Calculated properties

formula	symmetry	case	observed	functional	remark	result
zirconium selenide ZrSe2	-	atomically thin sheet, in the unit cell of PtSe2	-	DFT-PBE	-	VBM depth below vacuum 5.61 eV
ordered CuSe0.25Te0.75	P-6m2, no. 187	-	-	DFT-PBEsol	doubtful	Cu-site bond length averaged over the 8 nearest neighbours 2.677 Å
FeSi	P63/mmc	started as wurtzite	-	CHGNet 0.3.0 (machine-learned potential)	-	structural energy difference relative to the P213 form 713.6 meV per atom
sodium nickel oxide NaNiO2	Cmcm, no. 63	ferromagnetic (010) planes stacked antiferromagnetically	-	DFT (LDA)	-	calculated band-gap energy 0.00 eV
Ni6BSi2	P-62m, no. 189	+1.6% uniaxial deformation along [0001]	unstrained Ni6BSi2 (Fe2P type (C22), P-62m): a = 6.105, c = 2.875 Å	DFT-PBEsol	-	unit-cell parameter a 6.040 Å; lattice constant c 2.849 Å; mass density 7.731 g cm⁻³; nearest-neighbor distance averaged over all atoms 2.212 Å; minimum first-shell coordination distance d_min of Ni 2.054 Å; first-shell Ni bond distance (max.) 2.849 Å
RbO4Cl	F-43m, no. 216	-	-	DFT-PBE	doubtful	orientationally averaged effective hole mass (harmonic average) 3.404 m_0
niobium zirconium titanium silicide NbZrTi2Si8	Amm2, no. 38	-	-	PET-MAD-S 1.6 (machine-learned potential)	-	lowest optical-branch frequency at the BZ center (negative for an imaginary mode) 154.2 1/cm
MnIrAl2 intermetallic	P4/mmm, no. 123	-	-	SevenNet-0 (machine-learned potential)	-	K_0 179 GPa
Ba2SbI	P4/mmm, no. 123	under biaxial strain of +2.4% in the (001) plane	-	PET-OMAD-S (machine-learned potential)	-	average volume per atom 44.4 Å^3/atom
rubidium lead oxide Rb2PbO3	Cmcm, no. 63	-	-	PBE+D3	-	E_f -1.34 eV atom⁻¹
GeSe2	-	atomically thin sheet	-	WC	-	average in-plane Young's modulus of the sheet 47.88 N/m
silver gold antimonide AgAuSb	P4/nmm, no. 129	-	-	DFT-PBE	-	mean density of states in a window of roughly ±0.4 eV centred on E_F 0.358 states/eV per atom
yttrium indium nitride YInN2	P4/mmm, no. 123	in the unit cell of YScN2	-	DFT-PBEsol	-	K_0 211 GPa
Sr2HfSnO6	I4/m	-	-	DFT-PBE	-	ε_s 26.1
SnSiO4	C2	-	-	PBEsol0	-	calculated minimum direct band gap 5.361 eV
α-Al2ZnS4	-	-0.8% uniaxial deformation along [110]	unstrained Al2ZnS4 (Fd-3m): volume = 17.88 Å³/atom (diffraction)	DFT-PBE	-	average volume per atom 18.3 Å^3/atom
alpha-PbO2-type GeO2	-	-	GeO2 (P42/mnm): volume = 9.26 Å³/atom (diffraction)	CHGNet 0.3.0 (machine-learned potential)	-	average volume per atom 9.5 Å^3/atom
VOTe	Pmn21, no. 31	-	-	DFT-PBEsol	-	mean density of states in a window of roughly ±0.2 eV centred on E_F 0.625 states/eV per atom; spin polarisation near the Fermi level 44.31 %; maximum local spin moment 1.671 μB
CuMgPI	R3m, no. 160	-	-	DFT (LDA)	doubtful: it includes the strain energy of another functional's geometry	E_f -0.47 eV atom⁻¹
ordered Sn0.25Ge0.25Si0.5O2	Immm, no. 71	at a pressure of 3 GPa	-	HSE06@PBE	-	calculated band-gap energy 4.57 eV
MnFeNi2 intermetallic	Pmm2, no. 25	-	-	SCAN	doubtful: the result may owe much to the strain of another method's geometry	mean density of states in a window of roughly ±0.4 eV centred on E_F 0.667 states/eV per atom; spin polarisation near the Fermi level -30.31 %; maximum local spin moment 3.434 μB
rutile-type RuO2	-	-0.5% uniaxial deformation along [001]	unstrained RuO2 (P42/mnm): volume = 10.45 Å³/atom (diffraction)	PET-MAD-S 1.6 (machine-learned potential)	-	average volume per atom 10.4 Å^3/atom
hexagonal antiperovskite SbBa3N	-	-	a = 7.533, c = 6.644 Å (Guinier powder XRD)	DFT-r2SCAN	-	mass density 5.468 g cm⁻³; nearest-neighbor distance averaged over all atoms 2.901 Å; unit-cell parameter a 7.588 Å; lattice constant c 6.673 Å; Sb-site bond length averaged over the 12 nearest neighbours 3.920 Å
tin carbide SnC	R3m, no. 160	-	-	DFT-PBE	-	average volume per atom 16.4 Å^3/atom